[PET-OMat-S (machine-learned potential)] Ta3Co7MoAl (P3m1, No. 156): Hill shear modulus = 86.38 GPa, Young's modulus (Voigt–Reuss–Hill average) = 229.3 GPa, stiffness matrix element C11 = 381.4 GPa, stiffness matrix element C12 = 150.6 GPa, stiffness matrix element C13 = 148.9 GPa, stiffness matrix element C33 = 338.2 GPa
[SG4] B2AsSb (R3m, No. 160): Hill shear modulus = 99.94 GPa, Young's modulus (Voigt–Reuss–Hill average) = 235.8 GPa, stiffness matrix element C11 = 264.1 GPa, stiffness matrix element C12 = 55.12 GPa, stiffness matrix element C13 = 43.49 GPa
[GGA-PBEsol] Zr2N2O (I4/mmm, No. 139): Hill shear modulus = 38.62 GPa, Young's modulus (Voigt–Reuss–Hill average) = 107.1 GPa, maximum zone-centre phonon frequency ω_max of the modelled cell = 817.9 cm-1, Poisson's ratio from the Hill-averaged bulk and shear moduli = 0.386, longitudinal sound speed in the polycrystalline material = 6.971 km s⁻¹, transverse sound velocity v_t of the polycrystalline aggregate = 3.003 km s⁻¹
[PET-MAD-S 1.6 (machine-learned potential)] Rb2LiCdF6 (Fm-3m, No. 225): Hill shear modulus = 21.07 GPa, Young's modulus (Voigt–Reuss–Hill average) = 54.46 GPa, stiffness matrix element C11 = 62.62 GPa, stiffness matrix element C12 = 34.36 GPa, stiffness matrix element C44 = 27.53 GPa, Poisson's ratio from the Hill-averaged bulk and shear moduli = 0.293
[SevenNet-0+D3(BJ) (machine-learned potential)] zirconium orthogermanate (C2/m, No. 12): Hill shear modulus = 33.48 GPa, Young's modulus (Voigt–Reuss–Hill average) = 92.54 GPa, Poisson's ratio from the Hill-averaged bulk and shear moduli = 0.382, longitudinal sound speed in the polycrystalline material = 6.080 km s⁻¹, transverse sound velocity v_t of the polycrystalline aggregate = 2.656 km s⁻¹, elastic-constant Debye temperature T_D = 377.0 K
[rVV10] HfZrPtSe6 (Cm, No. 8): Hill shear modulus = 20.07 GPa, Young's modulus (Voigt–Reuss–Hill average) = 50.93 GPa, Poisson's ratio from the Hill-averaged bulk and shear moduli = 0.269
[PET-OMat-S (machine-learned potential)] InY2Pd3 (P4/mmm): Hill shear modulus = 32.07 GPa, Young's modulus (Voigt–Reuss–Hill average) = 86.10 GPa, stiffness matrix element C11 = 120.5 GPa, stiffness matrix element C12 = 78.07 GPa, stiffness matrix element C13 = 70.70 GPa, stiffness matrix element C33 = 139.6 GPa
[PET-OMat-S (machine-learned potential)] Ni4In3Sn3 (P3m1, No. 156): Hill shear modulus = 28.06 GPa, Young's modulus (Voigt–Reuss–Hill average) = 75.97 GPa, stiffness matrix element C11 = 115.1 GPa, stiffness matrix element C12 = 78.30 GPa, stiffness matrix element C13 = 71.31 GPa, stiffness matrix element C33 = 109.3 GPa
[MACE-MPA-0 (machine-learned potential)] Nb2Cr3Mo4 (P-3m1, No. 164): Hill shear modulus = 88.90 GPa, Young's modulus (Voigt–Reuss–Hill average) = 241.1 GPa, stiffness matrix element C11 = 392.7 GPa, stiffness matrix element C12 = 200.9 GPa, stiffness matrix element C13 = 245.2 GPa, stiffness matrix element C33 = 349.5 GPa
[MACE-MPA-0+D3(BJ) (machine-learned potential)] Ca3Mg2Li2P4 (P-3m1, No. 164): Hill shear modulus = 43.93 GPa, Young's modulus (Voigt–Reuss–Hill average) = 106.5 GPa, stiffness matrix element C11 = 128.5 GPa, stiffness matrix element C12 = 40.04 GPa, stiffness matrix element C13 = 32.39 GPa, stiffness matrix element C33 = 94.34 GPa
[PET-OMAD-S (machine-learned potential)] LiNbPt2 (P4/mmm, No. 123): Hill shear modulus = 62.80 GPa, Young's modulus (Voigt–Reuss–Hill average) = 161.5 GPa, stiffness matrix element C11 = 217.2 GPa, stiffness matrix element C12 = 106.8 GPa, stiffness matrix element C13 = 102.3 GPa, stiffness matrix element C33 = 126.6 GPa
[GGA-PBEsol] CeAsSb (P4/nmm): Hill shear modulus = 44.16 GPa, Young's modulus (Voigt–Reuss–Hill average) = 111.8 GPa, stiffness matrix element C11 = 143.8 GPa, stiffness matrix element C12 = 82.71 GPa, stiffness matrix element C13 = 39.12 GPa, stiffness matrix element C33 = 120.0 GPa
[PET-OMAD-S (machine-learned potential)] SrAg4Sn (F-43m, No. 216): Hill shear modulus = 26.60 GPa, Young's modulus (Voigt–Reuss–Hill average) = 71.03 GPa, stiffness matrix element C11 = 98.01 GPa, stiffness matrix element C12 = 58.73 GPa, stiffness matrix element C44 = 32.59 GPa, Poisson's ratio from the Hill-averaged bulk and shear moduli = 0.335
[PET-MAD-S 1.6 (machine-learned potential)] Mg5ZnSSe5 (R3): Hill shear modulus = 18.24 GPa, Young's modulus (Voigt–Reuss–Hill average) = 48.91 GPa, stiffness matrix element C11 = 78.11 GPa, stiffness matrix element C12 = 41.08 GPa, stiffness matrix element C13 = 35.31 GPa, stiffness matrix element C33 = 81.00 GPa
[GGA-PBEsol] bismuth orthotantalate (Cmc2_1, No. 36): Hill shear modulus = 60.34 GPa, Young's modulus (Voigt–Reuss–Hill average) = 144.9 GPa, Poisson's ratio from the Hill-averaged bulk and shear moduli = 0.201, longitudinal sound speed in the polycrystalline material = 4.204 km s⁻¹, transverse sound velocity v_t of the polycrystalline aggregate = 2.573 km s⁻¹
[SevenNet-0 (machine-learned potential)] NbPtNi2Al4 (R3m, No. 160): Hill shear modulus = 34.03 GPa, Young's modulus (Voigt–Reuss–Hill average) = 95.85 GPa, stiffness matrix element C11 = 248.9 GPa, stiffness matrix element C12 = 157.4 GPa, stiffness matrix element C13 = 143.3 GPa, stiffness matrix element C33 = 197.3 GPa
[PET-OMat-S (machine-learned potential)] MnPt4Zn (P4/mmm, No. 123) (remark: not the ground state): Hill shear modulus = 61.71 GPa, Young's modulus (Voigt–Reuss–Hill average) = 165.9 GPa, stiffness matrix element C11 = 296.1 GPa, stiffness matrix element C12 = 95.20 GPa, stiffness matrix element C13 = 147.5 GPa, stiffness matrix element C33 = 225.7 GPa
[GGA-PBEsol] Cu2CdSiSSe3 (Cm, No. 8): Hill shear modulus = 26.33 GPa, Young's modulus (Voigt–Reuss–Hill average) = 70.53 GPa, Poisson's ratio from the Hill-averaged bulk and shear moduli = 0.339, longitudinal sound speed in the polycrystalline material = 4.529 km s⁻¹, transverse sound velocity v_t of the polycrystalline aggregate = 2.235 km s⁻¹
[SevenNet-0 (machine-learned potential)] K2UF6 (P-62m): Hill shear modulus = 17.59 GPa, Young's modulus (Voigt–Reuss–Hill average) = 46.46 GPa, Poisson's ratio from the Hill-averaged bulk and shear moduli = 0.321, longitudinal sound speed in the polycrystalline material = 3.672 km s⁻¹, transverse sound velocity v_t of the polycrystalline aggregate = 1.887 km s⁻¹, elastic-constant Debye temperature T_D = 249.4 K
[PET-OMat-S (machine-learned potential)] Ti2Fe3Al (P4/mmm): Hill shear modulus = 94.78 GPa, Young's modulus (Voigt–Reuss–Hill average) = 239.8 GPa, stiffness matrix element C11 = 316.7 GPa, stiffness matrix element C12 = 94.88 GPa, stiffness matrix element C13 = 94.38 GPa, stiffness matrix element C33 = 331.6 GPa
[MACE-MPA-0 (machine-learned potential)] InPbIO6 (P312): Hill shear modulus = 34.00 GPa, Young's modulus (Voigt–Reuss–Hill average) = 88.10 GPa, stiffness matrix element C11 = 157.4 GPa, stiffness matrix element C12 = 83.34 GPa, stiffness matrix element C13 = 35.62 GPa, stiffness matrix element C33 = 81.08 GPa
[GFN1-xTB (tight binding)] columbite titanium(IV) oxide: Hill shear modulus = 85.32 GPa, Young's modulus (Voigt–Reuss–Hill average) = 214.5 GPa, Poisson's ratio from the Hill-averaged bulk and shear moduli = 0.257, longitudinal sound speed in the polycrystalline material = 7.352 km s⁻¹, transverse sound velocity v_t of the polycrystalline aggregate = 4.204 km s⁻¹; vs measured: TiO2 (P42/mnm): shear modulus = 111.6 GPa (Hill average of measured elastic constants); TiO2 (phase not stated): Young's modulus = 287 GPa (single crystal), Poisson's ratio = 0.28 (polycrystal, 298 K), transverse speed of sound = 5.13 km/s (298 K); TiO2 (rutile, P42/mnm): longitudinal speed of sound = 9.26 km/s (polycrystal, Hill average from single-crystal data)
[SevenNet-l3i5+D3(BJ) (machine-learned potential)] BaSrY2O5 (P-1), P-1 order with 100% unlike pairs: Hill shear modulus = 44.55 GPa, Young's modulus (Voigt–Reuss–Hill average) = 116.8 GPa, maximum zone-centre phonon frequency ω_max of the modelled cell = 591.9 cm-1, energy difference ΔE with respect to the Cm ordered configuration = -4.248 meV/atom, Poisson's ratio from the Hill-averaged bulk and shear moduli = 0.311, longitudinal sound speed in the polycrystalline material = 5.541 km s⁻¹
[r²SCAN] Mg2Hg3S4Se (I-4m2, No. 119): Hill shear modulus = 16.51 GPa, Young's modulus (Voigt–Reuss–Hill average) = 44.94 GPa, stiffness matrix element C11 = 82.26 GPa, stiffness matrix element C12 = 31.46 GPa, stiffness matrix element C13 = 48.13 GPa
[MACE-MPA-0 (machine-learned potential)] Ti2WMn3 (P4/mmm, No. 123): Hill shear modulus = 89.00 GPa, Young's modulus (Voigt–Reuss–Hill average) = 235.8 GPa, stiffness matrix element C11 = 385.9 GPa, stiffness matrix element C12 = 138.7 GPa, stiffness matrix element C13 = 146.5 GPa, stiffness matrix element C33 = 383.4 GPa
[PET-OMat-S (machine-learned potential)] Gd3Fe5O12 (Ia-3d): Hill shear modulus = 66.11 GPa, Young's modulus (Voigt–Reuss–Hill average) = 172.0 GPa, stiffness matrix element C11 = 235.8 GPa, stiffness matrix element C12 = 98.23 GPa, stiffness matrix element C44 = 64.39 GPa, Poisson's ratio from the Hill-averaged bulk and shear moduli = 0.301; vs measured: C11 = 273.1 GPa (garnet, 298 K), C12 = 125 GPa (ultrasonic velocities), C44 = 74.1 GPa (garnet, 298 K)
[PET-OMAD-S (machine-learned potential)] Ca3LaTe4 (Cmmm, No. 65): Hill shear modulus = 21.85 GPa, Young's modulus (Voigt–Reuss–Hill average) = 55.78 GPa, Poisson's ratio from the Hill-averaged bulk and shear moduli = 0.276, longitudinal sound speed in the polycrystalline material = 3.736 km s⁻¹, transverse sound velocity v_t of the polycrystalline aggregate = 2.077 km s⁻¹, elastic-constant Debye temperature T_D = 218.0 K
[PET-MAD-S 1.6 (machine-learned potential)] InGaAl3Sb5 (R3m, No. 160), 21% unlike-species pairs, R3m ordering: Hill shear modulus = 25.03 GPa, Young's modulus (Voigt–Reuss–Hill average) = 64.05 GPa, stiffness matrix element C11 = 86.30 GPa, stiffness matrix element C12 = 31.46 GPa, stiffness matrix element C13 = 26.23 GPa, stiffness matrix element C33 = 94.95 GPa
[MACE-MPA-0 (machine-learned potential)] WCo3Ni4 (I4/mmm, No. 139): Hill shear modulus = 115.0 GPa, Young's modulus (Voigt–Reuss–Hill average) = 295.3 GPa, stiffness matrix element C11 = 334.8 GPa, stiffness matrix element C12 = 186.7 GPa, stiffness matrix element C13 = 160.2 GPa, stiffness matrix element C33 = 365.2 GPa
[SevenNet-l3i5 (machine-learned potential)] Y5P (R-3m, No. 166): Hill shear modulus = 17.82 GPa, Young's modulus (Voigt–Reuss–Hill average) = 47.01 GPa, stiffness matrix element C11 = 67.78 GPa, stiffness matrix element C12 = 34.50 GPa, stiffness matrix element C13 = 30.03 GPa, stiffness matrix element C33 = 64.82 GPa
[EAM (force field)] Ti7CoCu8 (Pmm2, No. 25): Hill shear modulus = 30.86 GPa, Young's modulus (Voigt–Reuss–Hill average) = 84.37 GPa, Poisson's ratio from the Hill-averaged bulk and shear moduli = 0.367, longitudinal sound speed in the polycrystalline material = 4.760 km s⁻¹, transverse sound velocity v_t of the polycrystalline aggregate = 2.182 km s⁻¹, elastic-constant Debye temperature T_D = 300.6 K
[PET-OMAD-S (machine-learned potential)] TiPt3Cu2 (Cmmm, No. 65): Hill shear modulus = 86.85 GPa, Young's modulus (Voigt–Reuss–Hill average) = 228.6 GPa, Poisson's ratio from the Hill-averaged bulk and shear moduli = 0.316, longitudinal sound speed in the polycrystalline material = 4.591 km s⁻¹, transverse sound velocity v_t of the polycrystalline aggregate = 2.381 km s⁻¹, elastic-constant Debye temperature T_D = 331.3 K